Formula & Symmetry & Case & Functional & Remark & Result & expt. \\
\hline
FeNiB₂ & Pmn2₁ & under biaxial strain of -1% in the (001) plane & LDA & - & a-axis lattice constant 3.022 angstrom; unit-cell parameter b 5.002 angstrom; unit cell dimension c 3.936 angstrom; density 7.598 g/cm3; average nearest-neighbor distance 1.942 angstrom; shortest B–X distance (X in the first shell) 1.832 angstrom & - \\
ordered Hf₀.₅Zr₀.₅O₂ & Cmmm & - & PBE & - & calculated minimum direct band gap 3.705 eV & - \\
RuRhAl₂ & P4/mmm & - & r2SCAN & - & electronic density of states near the Fermi level (within about 0.2 eV) 0.375 states/eV per atom; mean Fermi velocity ⟨v_F⟩ 5.994 10⁵ m/s & - \\
HgSiN2 & P3m1 & at 7.5 GPa & AM05 & - & calculated band gap E_g 0.00 eV & - \\
HfZr₂V₂N₅ & R3̄m & - & PBE & doubtful: it includes the strain energy of another functional's geometry & formation energy -1.46 eV/atom & - \\
wurtzite magnesium telluride & - & under biaxial strain of +1.6% in the (112̄0) plane & PBE & - & lowest ω_opt(Γ) (< 0 if imaginary) 40.12 1/cm; average high-frequency dielectric constant 5.489; isotropically averaged refractive index n(λ → ∞) 2.343 & - \\
ordered CdSe₀.₅Te₀.₅ & R3m & under biaxial strain of -1.5% in the (0001) plane & PBE & doubtful: the gap is so narrow that the bands may be crossed or inverted & calculated band gap E_g 0.08 eV & - \\
ordered Ta₀.₅Nb₀.₅Cr₂ & F4̄3m & under biaxial strain of -2% in the (001) plane & PBEsol & - & electronic density of states near the Fermi level (within about 0.2 eV) 1.017 states/eV per atom; energy relative to the unstrained structure 11.04 meV atom⁻¹; mean in-plane stress σ_∥ (positive = tensile) -6.705 GPa & - \\
CaHg5 & F-43m & - & r2SCAN & doubtful & DOS at E_F 0.541 states/eV per atom & - \\
Pb₃ZrNb₂O₉ & Cmmm & under biaxial strain of +1.6% in the (001) plane & r2SCAN & - & V/N 14.0 Å3/atom & - \\
cesium iodide & Fm3̄m & under biaxial strain of +3% in the (001) plane & MACE-MPA-0 (machine-learned potential) & without LO-TO splitting & highest Γ-point phonon frequency 73 1/cm & unstrained CsI (Pm-3m): highest zone-centre phonon = 63.7 cm⁻¹ (give or take 1.7) \\
Ag3Au3GaSb & R3m & - & PBEsol & - & V/N 18.1 Å3/atom & - \\
AuAg₂In & P3m1 & - & RPBE & - & formation energy -0.01 eV/atom & - \\
Y4PS3 & Pm-3m & - & PBE & - & V/N 21.5 Å3/atom & - \\
Mg₃Zn₄O₇ & R3m & - & PBE & - & a-axis lattice constant 3.268 angstrom; unit cell dimension c 55.93 angstrom; density 4.300 g/cm3; average nearest-neighbor distance 1.997 angstrom; shortest Zn–X distance (X in the first shell) 2.002 angstrom; longest Zn–X distance (X = first-shell neighbor) 2.009 angstrom & - \\
AlGa₅N₆ & Cm & - & PET-OMAD-S (machine-learned potential) & - & formation energy -0.76 eV/atom & - \\
GeSi3 & P3m1 & +3% biaxial strain in the (0001) plane, other dimensions held & r2SCAN & - & directionally averaged hole effective mass (harmonic mean) 0.188 m0; energy relative to the unstrained structure 25.71 meV atom⁻¹; mean in-plane stress σ_∥ (positive = tensile) 6.280 GPa & - \\
LaKO2 & P63/mmc & - & SCAN & - & calculated minimum direct band gap 1.743 eV & - \\
antimony(III) telluride & R3̄m & -4.5% (0001) biaxial strain, out-of-plane dimension fixed & PBE+D3(BJ) & - & energy relative to the unstrained structure 42.87 meV atom⁻¹; mean in-plane stress σ_∥ (positive = tensile) -4.825 GPa & - \\
InB₃N₄ & C2/m & with the lattice vectors of GaB₃N₄ & LDA & - & electronic density of states near the Fermi level (within about 0.4 eV) 0.092 states/eV per atom & - \\
Y₂PtZn & P4/mmm & under biaxial strain of +0.5% in the (001) plane & SevenNet-l3i5 (machine-learned potential) & - & V/N 22.5 Å3/atom & - \\
TiSn₃S₄Te₄ & C2/m & sheared by +5.4% between the [100] and [010] axes & MACE-MPA-0 (machine-learned potential) & - & energy relative to the unstrained structure 3.407 meV atom⁻¹; stress in shear 0.701 GPa & - \\
MnNi₃F₈ & P2/m & - & PBEsol & - & shortest F–X distance (X in the first shell) 1.982 angstrom; longest F–X distance (X = first-shell neighbor) 2.071 angstrom & - \\
KBiGe₂P₄ & I4̄ & - & HSE06@PBE & - & calculated minimum direct band gap 0.864 eV & - \\